Formula & Symmetry & Theory & Remark & Result & lab value \\
\hline
CsSCN & Pnma, No. 62 & BEEF-vdW & - & length of lattice vector a 8.311 Å; lattice parameter b 6.574 Å; lattice constant c 8.621 Å & a = 7.978, b = 6.332, c = 8.332 Å (diffraction, on the paper's own axes) \\
orthorhombic SiS₂ & - & OFR2 & - & length of lattice vector a 5.692 Å; lattice parameter b 9.587 Å; lattice constant c 5.544 Å & a = 5.564 Å (structure determination, on the paper's own axes) \\
9R-BaRuO₃ & R3̄m, No. 166 & optB88-vdW & - & length of lattice vector a 5.759 Å; lattice constant c 21.756 Å & a = 5.75, c = 21.6 Å (9R, ceramic) \\
hexagonal NiS & - & HSE06+D3 & D3 may have made this false & length of lattice vector a 3.437 Å; lattice constant c 5.474 Å & a = 9.62 Å (β, hexagonal) \\
AlOCl & Pmmn, No. 59 & r2SCAN meta-GGA & - & length of lattice vector a 3.152 Å; lattice constant c 8.093 Å & a = 3.61, b = 3.62, c = 7.67 Å (diffraction, on the paper's own axes) \\
Mn₃Si & Fm3̄m, No. 225 & revPBE & - & length of lattice vector a 5.677 Å & a = 5.722 Å (cubic DO3 (ordered Fe3Al type), powder X-ray diffraction) \\
Zn₂Mo₃O₈ & P6₃mc, No. 186 & r2SCAN meta-GGA & - & length of lattice vector a 5.762 Å; lattice constant c 9.928 Å & a = 5.759, c = 9.903 Å (diffraction) \\
SrSn₂Se₄ & Fdd2, No. 43 & optB88-vdW & - & length of lattice vector a 21.338 Å; lattice parameter b 21.528 Å; lattice constant c 14.758 Å & a = 21.892, b = 21.893, c = 13.547 Å (293 K, diffraction, on the paper's own axes) \\
Pb₃Bi(PO₄)₃ & Cc, No. 9 & DFT (PBEsol) & - & length of lattice vector a 10.404 Å; lattice parameter b 14.690 Å; β 125.24 degrees & - \\
rutile MnF₂ & - & DFT (PBE) & - & length of lattice vector a 4.937 Å; lattice constant c 3.321 Å & a = 4.873, c = 3.31 Å (rutile) \\
Gd₅Si₃ & P6₃/mcm, No. 193 & revPBE & - & length of lattice vector a 8.646 Å; lattice constant c 6.445 Å & a = 8.51, c = 6.39 Å (Mn5Si3 type) \\
CsLaP4O12 & P21 & BEEF-vdW & - & length of lattice vector a 7.335 Å; lattice parameter b 9.441 Å; lattice constant c 8.971 Å; β 99.68 degrees & - \\
Sr₂SnSe₅ & P2₁2₁2, No. 18 & vdW-DF3-opt2 & - & length of lattice vector a 12.121 Å; lattice parameter b 16.486 Å; lattice constant c 8.564 Å & a = 12.057, b = 16.583, c = 8.639 Å (293 K, diffraction, on the paper's own axes) \\
ZnSeO₃ & Pbca, No. 61 & r2SCAN+D4 & - & length of lattice vector a 6.187 Å; lattice parameter b 11.987 Å; lattice constant c 7.135 Å & a = 6.225, b = 11.976, c = 7.188 Å (diffraction, on the paper's own axes) \\
SrO2 & I4/mmm & optB86b-vdW & - & length of lattice vector a 3.533 Å; lattice constant c 6.695 Å & a = 5.03 Å (CaC2 type, larger face-centred tetragonal cell) \\
MoF₅ & C2/m, No. 12 & revPBE+D3 & D3 may have made this false & length of lattice vector a 9.754 Å; lattice parameter b 14.525 Å; lattice constant c 5.281 Å; β 95.41 degrees & a = 9.472, b = 14.12, c = 5.086 Å (single crystal, 100 K, single-crystal XRD, on the paper's own axes) \\
Yb₂Ti₂O₇ & Fd3̄m, No. 227 & r2SCAN0 & - & length of lattice vector a 9.964 Å & a = 10.03 Å (pyrochlore) \\
TlBiS₂ & R3̄m, No. 166 & revPBE & - & length of lattice vector a 4.194 Å; lattice constant c 22.722 Å & a = 4.104, c = 21.872 Å (295 K, diffraction) \\
NaB₃O₅ & P2₁/c, No. 14 & revTPSS & - & length of lattice vector a 9.167 Å; lattice parameter b 11.096 Å; lattice constant c 12.164 Å; β 90.76 degrees & - \\
cubic La2O3 & Ia-3 & PBE+D3 & - & length of lattice vector a 11.340 Å & a = 11.4 Å (powder) \\
Na₂ZnGe₂S₆ & Cc, No. 9 & revPBE+D3 & - & length of lattice vector a 7.118 Å; lattice parameter b 12.245 Å; lattice constant c 11.268 Å; β 99.38 degrees & - \\
GaV4S8 & F-43m & r2SCANh & - & length of lattice vector a 9.827 Å & a = 9.661 Å (300 K, X-ray powder diffraction) \\
Th3P4-type Hf₃N₄ & - & revPBE & - & length of lattice vector a 6.772 Å & a = 6.702 Å (powder) \\
gurimite (Ba₃V₂O₈) & - & LAK & - & length of lattice vector a 5.845 Å; lattice constant c 21.493 Å & a = 5.762, c = 21.287 Å (diffraction) \\